Calculated properties

TiAg₄ intermetallic [I4/m, no. 87] / SevenNet-l3i5 (machine-learned potential) / E_f: 0.05 eV atom⁻¹
InCdBr₃ (indium cadmium bromide) [Pnma, no. 62] / HSE / calculated lowest direct band-gap energy E_dir: 2.877 eV
TeSe₂ [C2/m, no. 12], free-standing 2D crystal, 1 ML / GW (G₀W₀@r2SCAN) / calculated lowest direct band-gap energy E_dir: 3.075 eV
WMoRu3Co3 [P-6m2] / r2SCAN+rVV10 / electronic DOS in a window of about ±0.4 eV centered on the Fermi energy: 0.810 states/eV per atom
Sc₃Hf₃MnTeSe [P6̄, no. 174] / SCAN+rVV10 (remark: doubtful: it includes the strain energy of another functional's geometry) / mixing energy relative to Sc₃Hf₃MnTe₂ and Sc₃Hf₃MnSe₂ in the P6̄2m structure: -3.986 meV atom⁻¹
Hf₂TiSiC₄ [P3m1, no. 156], Ta_{Ti}, substitution level 1/4 / DFT-LDA (remark: doubtful) / total magnetic moment per cell: 0.004 Bohr magnetons / largest single-site spin moment (m_max): 0.000 Bohr magnetons
K₃NiO₂ (potassium nickel oxide) [P4₂/mnm, no. 136], (100) face, film thickness 12.0 Å / rev-vdW-DF2+U / largest single-site spin moment (m_max): 0.959 Bohr magnetons
KInH (potassium indium hydride) [R3̄m, no. 166], (112̄0) face, film thickness 5.1 Å / r²SCAN / IP: 2.73 eV
MgGa₁₂ intermetallic [Im3̄, no. 204], neutral Gaᵢ, supercell of 26 atoms, under magnesium-rich conditions / PET-MAD-S 1.6 (machine-learned potential) / formation energy E_f: 0.53 eV
Ti₇Al₆ intermetallic [R3̄m, no. 166] / HSE / electronic DOS in a window of about ±0.4 eV centered on the Fermi energy: 0.484 states/eV per atom
Sr₄BiTe₃ (strontium bismuth telluride) [Pm3̄m, no. 221], neutral Te_{Sr} (next to 2 Bi and 4 Te), 32-atom cell, chemical potentials of the pure elements / r²SCAN / formation energy E_f: 3.89 eV
TiMo₂Si₃Ge₃ [C2, no. 5] / PET-OMat-S (machine-learned potential) / isotropic shear modulus μ (Hill approximation): 115.9 GPa / VRH Young's modulus: 281.9 GPa / frequency of the highest optical mode at Γ in the computed cell: 363.9 cm⁻¹ / mixing energy relative to TiMo₂Ge₆ and TiMo₂Si₆ in the C222 structure: 35.52 meV atom⁻¹ / polycrystalline Poisson's ratio ν (Hill average): 0.216 / vL (polycrystal): 6.840 km s⁻¹
YSc₄InN₆ (yttrium scandium indium nitride) [Pm, no. 6], Zr_{Sc} (site 2 of 4), substitution level 1/16 / HSE (remark: doubtful: it includes the strain energy of another functional's geometry) / substitutional energy: 0.32 eV
Au₄Ag intermetallic [I4/mmm, no. 139] / MS-PBEl / electronic DOS in a window of about ±0.4 eV centered on the Fermi energy: 0.254 states/eV per atom
MnFe₆PtNi₂ intermetallic [P4mm, no. 99] / r²SCAN / lattice parameter a: 2.668 Å / cell parameter along the c axis: 17.45 Å
Ag₂HgGeS₃Se [Cm, no. 8], In_{Hg}, substitution level 1/4 / GGA-PBEsol (remark: doubtful) / substitutional energy: -0.37 eV
BaSrCdPBi [Cmc2₁, no. 36], (100) face, film thickness 4.6 Å / HSE / IP: 3.46 eV
MgAg₂SnSe₄ (magnesium silver tin selenide) [I4̄, no. 82], Cd_{Ag} (site 2 of 2), substitution level 1/8 / r²SCAN / substitutional energy: -0.22 eV
Sc₂TiO₅ (scandium titanium oxide) [Cmc2₁, no. 36] / PBEsol+DMFT / largest long-lived d-shell local moment in the paramagnetic state: 0.000 Bohr magnetons / maximum equal-time d-shell moment: 1.166 Bohr magnetons
RhNi₃Ge₄ (rhodium nickel germanide) [Pm, no. 6], neutral V_{Ge} (site 1 of 4), 32 atoms per supercell / rev-vdW-DF2 / electronic DOS in a window of about ±0.4 eV centered on the Fermi energy: 0.414 states/eV per atom
Mg₂LaZn₂ intermetallic [I4/mmm, no. 139], (100) face, film thickness 8.6 Å / r²SCAN / ⟨dNN⟩: 2.730 Å / geometric slab thickness excluding atomic radii: 6.430 Å / minimum interatomic distance: 2.489 Å
RaBiO₂I [C2/c, no. 15], N_{O}, substitution level 1/12 / HSE / calculated largest energy gap near the Fermi level: 1.939 eV / calculated ε(lowest unoccupied) − ε(highest occupied): 1.939 eV / total magnetic moment per cell: 1 Bohr magnetons / largest single-site spin moment (m_max): 0.757 Bohr magnetons
SrPtZn, (10-10) film, about 12 Å thick (on the ordered crystal's own axes) / GGA-PBEsol / electronic DOS in a window of about ±0.2 eV centered on the Fermi energy: 0.302 states/eV per atom
SrZrSe₃ (strontium zirconium selenide) [Pnma, no. 62] / PET-OMAD-S (machine-learned potential) / E_f: -1.63 eV atom⁻¹
TaFeSi [Pnma] / r²SCAN / lattice parameter a: 6.153 Å / b: 3.725 Å / cell parameter along the c axis: 6.890 Å [experimental value: a = 6.167 Å (Guinier powder X-ray diffraction, on the paper's own axes)]
HfSnSSe₃ [Pm, no. 6] / rVV10 (remark: without LO-TO splitting) / highest optical phonon frequency at Γ: 301 cm⁻¹
KInW2O8 [P-3m1], neutral O vacancy (1-fold site), 36-atom cell / CAM-B3LYP (remark: doubtful) / calculated largest energy gap near the Fermi level: 6.430 eV
Ba2ZrCrO6 [Fm-3m] / HLE17 / electronic DOS in a window of about ±0.4 eV centered on the Fermi energy: 0.437 states/eV per atom / spin polarisation near the Fermi level: 87.19 % / largest single-site spin moment (m_max): 2.405 Bohr magnetons
TaPt intermetallic [P4/mmm, no. 123], (110) face, film thickness 9.9 Å / BEEF-vdW (remark: doubtful: it includes the strain energy of another functional's geometry) / surface energy: 2.55 J/m^2
SrBiO₃ (strontium bismuth oxide) [C2/c, no. 15], As_{Bi} (site 2 of 2), substitution level 1/8 / r²SCAN / calculated largest energy gap near the Fermi level: 0.865 eV / calculated ε(lowest unoccupied) − ε(highest occupied): 0.865 eV
RbNaZnS₂ (rubidium sodium zinc sulfide) [C2/c, no. 15], (100) face, film thickness 10.1 Å / HSE / ⟨dNN⟩: 2.574 Å / geometric slab thickness excluding atomic radii: 9.029 Å / minimum interatomic distance: 2.295 Å
Hf3N2O3 [Cmc21], S substituting for N (3-fold site), 1 in 8 / DFT-LDA / calculated largest energy gap near the Fermi level: 2.719 eV / calculated ε(lowest unoccupied) − ε(highest occupied): 0.000 eV